Simulation summary

AlB2-type CrB2 / MS-B86bl / D(E) averaged from about 0.2 eV below to about 0.2 eV above EF 0.442 states/eV per atom / average Fermi velocity 3.286 10⁵ m/s / electron spin polarization in an energy window around EF 61.43 % / highest spin moment of any atom 2.001 μB [lab value: ordered moment = 0.5 μB (hexagonal C32 (AlB2-type), single crystal, for Cr, neutron scattering)]
fluorite-type PtGa2 (space group Fm-3m), -1% uniaxial strain along [001] / r2SCAN / ρλ perpendicular to the c-axis 8.000 10⁻¹⁶ Ω m² / ρλ figure of merit for c-axis transport 8.409 10⁻¹⁶ Ω m² / energy relative to the unstrained structure 0.229 meV/atom / uniaxial stress (tension positive) -0.478 GPa
B2NP (space group R3m, rhombohedral), biaxial ε∥ = +4.5%, (10-10) plane / TPSS / calculated Eg 0.00 eV
InNi2AgSb (space group P3m1, trigonal), using the CoNi2InSb cell parameters / PBEsol+DMFT / maximum long-time d-shell magnetic moment in the paramagnetic phase 0.034 μB / maximum equal-time d-shell moment 0.925 μB / quasiparticle mass renormalization 1.159
monoclinic AgCNS, pressurized to 8 GPa / PET-MAD-S 1.6+D3(BJ) (machine-learned potential) / atomic volume 14.3 A^3/atom [lab value: AgCNS (C2/c) at ambient pressure: volume = 17.71 Å³/atom (diffraction)]
HgCdBeSe3 (space group P3m1, trigonal) / PBEsol / compression modulus 56 GPa
Zn3CuAgLa (space group P-6m2, hexagonal) / PET-MAD-S 1.6 (machine-learned potential) / elastic modulus C44 43.01 GPa / ν_VRH 0.310 / isotropic aggregate VP 4.136 km/s / polycrystalline shear wave velocity 2.170 km/s / θD from the mean sound velocity 276.9 K
Pt2SnS4Se2 (space group P3m1, trigonal) / r2SCAN+rVV10 / CBM effective mass 0.52 m_e